* Rb2PdF5 [P4/mmm, No. 123]: HSE06 with independent particles, at long wavelengths zero-frequency IPA birefringence from the HSE06 band structure 0.295, zero-frequency refractive index n(0) from HSE06 bands in the IPA 1.64
* (C4H3O2N2F)(C2H3OF3) [P21]: r2SCAN+rVV10 V/N 9.6 Å3/atom [measured: volume 10.18 Å³/atom (150 K, diffraction)]
* Ag3AsS4 [Pmn2_1, No. 31]: r2SCAN r2SCAN electron-phonon coupling constant λ at a doping of 0.1 holes per atom 1.17, ω_log (r2SCAN, 0.1 holes/atom) 5.1 meV, Tc (anisotropic, r2SCAN, 0.1 holes/atom) 5.1 K, r2SCAN Tc for p-type doping of 0.1 holes per atom 4.9 K
* (230)-oriented NbOsB surface [Pbam, No. 55]: r2SCAN work function Φ 4.19 eV
* Mg3CdTe4 [P-4m2]: r2SCAN+rVV10 incompressibility 40 GPa
* Gd3AlO6 [Cmc2_1, No. 36]: HSE06, on the structure from r2SCAN ε_inf 3.68
* (111)-oriented ordered Ta0.5Nb0.5CuAl surface [Amm2, No. 38]: r2SCAN surface formation energy 2.48 J m-2
* NiTeO3 [Pnma, No. 62]: Boltzmann equation in r2SCAN+U (remark: without scattering by spins) κL,max/κL,min at 300 K from the r²SCAN+U phonon BTE 1.10, lattice thermal conductivity along the least conductive direction at 300 K (BTE, r2SCAN+U) 4.38 W/mK, r2SCAN+U direction-averaged lattice thermal conductivity κL at 300 K 4.54 W/mK